Simulation summary

Within BLYP+D3, orthorhombic elemental chlorine (Cmce) (under 4 GPa pressure) is found to have a lowest optical phonon at the zone centre (negative if imaginary) of 27.19 cm⁻¹. Ga3B2As4Sb (Imm2) was studied in SCAN, where its density of states within about 0.2 eV of the Fermi level equals 0.036 states/eV per atom. orthorhombic WCrMo (Fmm2) was studied in HSE06 hybrid DFT, where its density of states within about 0.4 eV of the Fermi level equals 0.441 states/eV per atom, its highest zone-centre vibration of the computed cell equals 355.6 cm⁻¹ and its energy of mixing from WCr2 and WMo2 in the I4/mmm structure equals 30.64 meV/atom. Within DFT-LDA, hexagonal iron monogermanide (+3% equibiaxial strain in (10-10), other strain components zero) is found to have a density of states within about 0.2 eV of the Fermi level of 0.889 states/eV per atom, a spin polarisation near the Fermi level of -11.59 % and a largest spin moment on one atom of 2.117 μB. When unstrained FeGe (P6/mmm) is measured, the ordered moment is 1.6 μB (single crystal, for Fe, 4.2 K, single-crystal neutron diffraction). cubic YZrF6 (Fm-3m) was studied in HSE06 hybrid DFT (remark: without LO-TO splitting), where its top optical phonon equals 550 cm⁻¹. Within r2SCAN meta-GGA, SrPb3S4 (Pm-3m) is found to have an energy of formation of -1.14 eV per atom. hexagonal CuZnAs (P63mc) (ε_biax = +2.4% in the (11-20) plane) was studied in r2SCAN meta-GGA, where its lattice constant a equals 4.200 Å, its lattice constant c equals 7.324 Å, its density equals 6.188 g/cm³, its mean distance to the nearest neighbour equals 2.431 Å, its shortest distance from As to its first shell of neighbours equals 2.417 Å and its longest distance from As to its first shell of neighbours equals 2.791 Å. triclinic Co4Sb3AsS4 (P1) was studied in PET-OMat-S+D3(BJ) (machine-learned potential), where its bulk modulus equals 136 GPa. hexagonal Zr3PtAl3Si2 (P-62m) was studied in DFT (PBEsol), where its lowest optical phonon at the zone centre (negative if imaginary) equals 72.77 cm⁻¹. Within HSE06 hybrid DFT, Al2Ir (C2/m) is found to have a calculated band gap of 0.00 eV. hexagonal MoPt3 (P63/mmc) was studied in DFT (PBEsol), where its energy of formation equals -0.26 eV per atom. Within r²SCAN+SOC, rhombohedral Co2NiGe2 (R3m) (uniaxial strain ∥ [11-20]: -1.6%) is found to have a density of states within about 0.2 eV of the Fermi level of 0.489 states/eV per atom.